DFT results

WTe$_{2}$ (space group R3m, no. 160), freestanding sheet, 3L by rVV10 (remark: doubtful) -> valence band maximum below the vacuum level 4.8 eV
MgZrN$_{2}$ (space group R$\bar{3}$m, no. 166), (11$\bar{2}$0)-oriented surface, 8.0 Å thick film by r2SCAN+rVV10 -> valence band maximum below the vacuum level 3.9 eV
rock salt BaO, (001)-oriented surface, 8.2 Å thick film by r²SCAN -> valence band maximum below the vacuum level 3.2 eV [experiment: BaO (Fm-3m): ionisation energy = 5 eV (photoemission threshold)]
AlN (space group F-43m), (110) surface, 9.3 Å film by GGA-PBE -> valence band maximum below the vacuum level 5.6 eV [experiment: AlN (P63mc): ionisation energy = 9.5 eV (air-exposed epitaxial film, unchanged after sputter and anneal, synchrotron ARUPS)]
Ge3Si (space group P3m1), (11-20) surface, 7.9 Å film, hydrogen-capped by PW91 -> valence band maximum below the vacuum level 4.8 eV
WS2 (space group P63/mmc), sheet, 1 layer by HSE06@PBE -> valence band maximum below the vacuum level 5.9 eV [experiment: WS2 (R3m): ionisation energy = 5.74 eV (film, 1 layer)]
Sn3ZnO4 (space group Pmm2), sheet, 2 layers by r2SCAN+D3(BJ) (remark: doubtful) -> valence band maximum below the vacuum level 5.0 eV
NaBaP (space group P$\bar{6}$2m, no. 189), (10$\bar{1}$0)-oriented surface, 6.8 Å thick film by PW91 -> valence band maximum below the vacuum level 1.9 eV
alpha-La$_{2}$S$_{3}$, (010)-oriented surface, 6.1 Å thick film by revPBE+D3 -> valence band maximum below the vacuum level 4.7 eV
zinc blende ZnS, (110)-oriented surface, 9.5 Å thick film by LDA -> valence band maximum below the vacuum level 6.1 eV [experiment: ionisation energy = 7.5 eV ((110) face, photoemission)]
Mo$_{3}$S$_{4}$Se$_{2}$ (space group Cm, no. 8), freestanding sheet, 1-layer-thick film by PBE+D3(BJ) -> valence band maximum below the vacuum level 5.6 eV
Al$_{3}$P$_{2}$As (space group P3m1, no. 156), (11$\bar{2}$0)-oriented surface, 3.9 Å thick film by LDA -> valence band maximum below the vacuum level 6.0 eV
brookite TiO2 (space group Pbca), (010) surface, 4.6 Å film by r²SCAN -> valence band maximum below the vacuum level 8.5 eV [experiment: TiO2 (anatase, I41/amd): ionisation energy = 7.3 eV (valence band maximum relative to vacuum)]
MoSSe (space group P-3m1), sheet, 5 layers by PBE0@PBE (remark: doubtful) -> valence band maximum below the vacuum level 5.3 eV
ordered Sn$_{0.5}$Ge$_{0.5}$SSe (space group Pm, no. 6), freestanding sheet, 3L by PBE0@PBE (remark: doubtful) -> valence band maximum below the vacuum level 6.3 eV
InAlSb2 (space group R3m), (11-20) surface, 9.0 Å film by GGA-PBE -> valence band maximum below the vacuum level 4.6 eV
ordered GaP$_{0.5}$As$_{0.5}$ (space group P3m1, no. 156), (11$\bar{2}$0)-oriented surface, 3.9 Å thick film by revPBE -> valence band maximum below the vacuum level 5.6 eV
In3TeSeS, sheet by HSE06@PBE (remark: doubtful) -> valence band maximum below the vacuum level 6.2 eV
CuInTe$_{2}$ (space group I$\bar{4}$2d, no. 122), (110)-oriented surface, 8.9 Å thick film by GGA-PBE -> valence band maximum below the vacuum level 4.7 eV
ordered Ba$_{0.5}$Sr$_{0.5}$F$_{2}$ (space group R$\bar{3}$m, no. 166), (11$\bar{2}$0)-oriented surface, 4.3 Å thick film by GGA-PBEsol -> valence band maximum below the vacuum level 6.9 eV
scheelite-type CaMoO$_{4}$, (001)-oriented surface, 11.6 Å thick film by GGA-PBE -> valence band maximum below the vacuum level 7.5 eV
delafossite CuInO$_{2}$ (space group R$\bar{3}$m, no. 166), (11$\bar{2}$0)-oriented surface, 8.4 Å thick film by GGA-PBE -> valence band maximum below the vacuum level 4.6 eV
ordered Zr$_{0.5}$Ti$_{0.5}$PCl, Bi-for-Ti substitution in a sheet, site fraction 1/6 by r2SCAN+D3(BJ) (remark: doubtful) -> valence band maximum below the vacuum level 5.9 eV
Sb$_{2}$Se$_{2}$Te, freestanding sheet by PBE0@PBE -> valence band maximum below the vacuum level 6.1 eV
BiSbTe$_{3}$ (space group P2/m, no. 10), freestanding sheet, 1-layer-thick film by HSE06@PBE -> valence band maximum below the vacuum level 5.4 eV
SrF$_{2}$, thin film exposing the (111) face, ~10 Å thick by revPBE+D3(BJ) -> valence band maximum below the vacuum level 7.5 eV
B1 CaS, (001)-oriented surface, 14.1 Å thick film by GGA-PBE -> valence band maximum below the vacuum level 4.9 eV
Sc$_{2}$AlN$_{3}$ (space group P$\bar{3}$m1, no. 164), (10$\bar{1}$0)-oriented surface, 5.4 Å thick film by PW91 -> valence band maximum below the vacuum level 5.0 eV
LiAg$_{3}$Cl$_{4}$ (space group C2/m, no. 12), (100)-oriented surface, 6.4 Å thick film by HSE06@PBE -> valence band maximum below the vacuum level 7.0 eV
YSc2InAlN5 (space group Imm2), (010) surface, 9.2 Å film by GGA-PBEsol -> valence band maximum below the vacuum level 3.9 eV
In$_{3}$As$_{2}$Sb (space group I$\bar{4}$m2, no. 119), (100)-oriented surface, 8.8 Å thick film by SCAN -> valence band maximum below the vacuum level 4.8 eV
ordered YSc$_{0.5}$In$_{0.5}$N$_{2}$ (space group P4mm, no. 99), (110)-oriented surface, 7.1 Å thick film by SCAN -> valence band maximum below the vacuum level 3.6 eV